CaBiO(CO3)F (Pcca, no. 54) | r²SCAN | V/N 12.2 Å^3/atom [experimental value: volume = 12.21 Å³/atom (diffraction)]
Ba8Ca8Mg7SiP16 (Pm, no. 6) | LAK | heat of formation -1.14 eV atom⁻¹
Al3O3(PO4) (P21/c) | HSE | theoretical bandgap 6.54 eV
Na3Co7O14(001) (Cm, no. 8) | r2SCAN+U+rVV10 (remark: may be polar) | surface energy 1.14 J m-2